Computed values

We ran PBE+D3 on β-SiC(110) (10.8 Å film, hydrogen-capped) and found that its conduction band minimum below the vacuum level is 3.26 eV. We ran GGA-PBEsol on ThAgPO(100) (P4/nmm, No. 129) (4.0 Å film) and found that its conduction band minimum below the vacuum level is 3.86 eV. We ran HSE on a freestanding sheet of ZrPI (P3m1, No. 156) (1 layer) (remark: doubtful) and found that its conduction band minimum below the vacuum level is 4.68 eV. When the (11-20) surface of InBP2 (R3m) (7.3 Å film) is calculated with GGA-PBE, the conduction band minimum below the vacuum level is 4.32 eV. When the (11-20) surface of Be3ZnS2Te2 (R3m) (9.6 Å film) is calculated with GGA-PBE, the conduction band minimum below the vacuum level is 3.58 eV. We ran PBE+D4 on the (001) surface of Li4NH (I41/a) (9.8 Å film) and found that its conduction band minimum below the vacuum level is 1.30 eV. We ran HSE on Y2ScAlN4(11-20) (R3m, No. 160) (8.2 Å film) and found that its conduction band minimum below the vacuum level is 2.00 eV. We ran GGA-PBE on a neutral Te vacancy (3-fold site) in a sheet of Sb2Te3 (under -2% of biaxial strain in its plane, 45-atom cell) and found that its conduction band minimum below the vacuum level is 4.12 eV. When Si(001) (20.4 Å film, hydrogen-capped) is calculated with HSE06@PBE, the conduction band minimum below the vacuum level is 3.71 eV. We ran LDA on a freestanding sheet of 2H-MoTe2 (P63/mmc, No. 194) (1 layer) and found that its conduction band minimum below the vacuum level is 3.94 eV. In experiments on MoTe2 (P63/mmc), the electron affinity is 4.14 eV (film, 5.6 nm, UPS valence edge combined with the Tauc gap). We ran GGA-PBEsol on Na2Mg2SbAs(110) (Pmma, No. 51) (9.0 Å film) and found that its conduction band minimum below the vacuum level is 3.17 eV. We ran r²SCAN on the (100) face of lautite (CuAsS) (5.6 Å film) and found that its conduction band minimum below the vacuum level is 4.13 eV.